TiHfCN (P4/mmm, no. 123) | DFT (PBEsol) | elastic-constant Debye temperature TD: 679.2 K
Ba3Mn2O5 (Immm, no. 71) | CHGNet 0.3.0 (machine-learned potential) (remark: doubtful: it relaxed to a cell whose proportions differ from the given one's by over 8%) | bulk elastic modulus: 68 GPa
Sb2SSe2 (P-3m1, no. 164) | HSE06+D3(BJ) | calculated band gap: 0.39 eV [experiment: Sb2SSe2 (alloy, Pnma): band gap 1.25 eV (nanostructure, optical absorption)]
ZrPt6Cu (P4/mmm, no. 123), P = 4 GPa | DFT (r2SCAN) | average volume per atom: 15.1 Å^3/atom
KMn3O6 (C2/m) | DFT (PBEsol) | average volume per atom: 13.2 Å^3/atom
Ag7Zn3 (C2/m, no. 12), (001) biaxial strain, ε∥ = -3%, ε⊥ = 0 | SOGGA11 | calculated band gap: 0.00 eV
PbRuO3 (Pnma, no. 62), P = 6 GPa | hybrid DFT (HSE06) (remark: doubtful) | average volume per atom: 11.9 Å^3/atom
Li2SiWO6 (R3) | DFT (r2SCAN) | enthalpy of formation: -2.48 eV per atom
BeAu2F4 (I-42m, no. 121) | HSEsol | calculated lowest direct bandgap: 0.765 eV
Ir2NiCuAl4 (Amm2, no. 38) | DFT (PBEsol) | enthalpy of formation: -0.69 eV per atom
Re7Fe (Fm-3m, no. 225) | WC | density of electronic states g(E) within roughly 0.2 eV on either side of the Fermi level: 0.893 states/eV per atom | spin polarisation near the Fermi level: -13.70 % | largest single-site spin moment (m_max): 1.054 Bohr magnetons
SrSn2Se3 (Immm), -1.2% uniaxial strain along [010] | hybrid DFT (HSE06) | largest Se–ligand distance in the first coordination shell: 3.115 angstrom | average lateral strain: 0.142 %
Ca3FeNb2O9 (P-3m1, no. 164), P = 6 GPa | MS-B86bl (remark: doubtful: the run may have ended in a false, metastable or unconverged electronic or spin state) | density of electronic states g(E) within roughly 0.4 eV on either side of the Fermi level: 0.314 states/eV per atom | spin polarisation near the Fermi level: 7.39 % | largest single-site spin moment (m_max): 2.384 Bohr magnetons
AgAuS (Ima2, no. 46), P1-ordered, unlike-pair fraction 50% | HSE06+D3 | calculated band gap: 1.00 eV
La12Zn3Al (P4/mmm, no. 123) | r²SCAN+SOC | density of electronic states g(E) within roughly 0.4 eV on either side of the Fermi level: 1.197 states/eV per atom
AgCu2MnSe4 (Ama2, no. 40) | DFT (r2SCAN) | enthalpy of formation: -0.30 eV per atom
MnCoGe (I4mm, no. 107) | DFT (PBEsol) (remark: doubtful) | elastic modulus C11: 205.2 GPa
CdHfSi2O7 (C2, no. 5) | DFT (PBEsol) | enthalpy of formation: -2.70 eV per atom
Pb2Cd2SnSe5 (P-1, no. 2), P = 4 GPa | revTPSS | conduction-band effective mass: 0.29 mₑ
CeMnFeGe2 (I-4m2, no. 119) | MACE-MPA-0 (machine-learned potential) (remark: without LO-TO splitting) | maximum zone-center phonon frequency (no LO-TO splitting): 245 cm^-1
TaRu3 (Pm-3m, no. 221) | PBEsol+SOC | bulk elastic modulus: 305 GPa
Hf2VNiSi4 (Pmm2, no. 25) | PET-OMat-S (machine-learned potential) (remark: doubtful: it relaxed to a cell whose proportions differ from the given one's by over 8%) | enthalpy of formation: -0.36 eV per atom
Ta3SiC (Cmcm) | optB88-vdW | density of electronic states g(E) within roughly 0.2 eV on either side of the Fermi level: 0.420 states/eV per atom
Ca3V2O7 (I4/mmm) | DFT (r2SCAN) | magnetization M: 0.17 Bohr magnetons per atom
URuGa (P-62m, no. 189), under uniaxial strain of +1.5% in the [0001] direction | DFT (PBEsol) | magnetization M: 0.49 Bohr magnetons per atom
CaAl2Bi2 (P63/mmc) | DFT (LDA) | calculated band gap: 0.00 eV
Ti2Cu6B (Fm-3m) | PET-OMat-S (machine-learned potential) (remark: without LO-TO splitting) | maximum zone-center phonon frequency (no LO-TO splitting): 550 cm^-1
Cs2NaMnH6 (P-3m1, no. 164) | AM05 | enthalpy of formation: -0.09 eV per atom
ordered Hf0.25Ti0.75O2 (Cm, no. 8) | DFT (PBEsol) | conduction-band effective mass: 0.67 mₑ
MnCuCo4Sn2 (P4/mmm), -0.75% biaxial strain in the (001) plane | DFT (r2SCAN) (remark: doubtful: it relaxed to a cell whose proportions differ from the given one's by over 8%) | magnetization M: 0.98 Bohr magnetons per atom
RhCu (P3m1, no. 156), P = 2 GPa | DFT (PBEsol) | average volume per atom: 12.5 Å^3/atom
TiMnIrPd (P42/mmc, no. 131) | PET-OMat-S (machine-learned potential) | frequency of the lowest Γ-point optical mode (negative values denote imaginary frequencies): 88.59 cm^-1